DFT results

## WVO$_{4}$ (space group Cmmm), (001) biaxial strain, ε = -1%
LDA results
density of states within about 0.2 eV of the Fermi energy: 0.560 states/eV per atom
strain energy per atom: 3.748 meV/atom
mean in-plane stress σ$_{∥}$ (positive = tensile): -5.697 GPa

## Pt
r2SCAN results
average volume per atom: 15 Å^3/atom
measured: volume 15.09 Å³/atom (diffraction)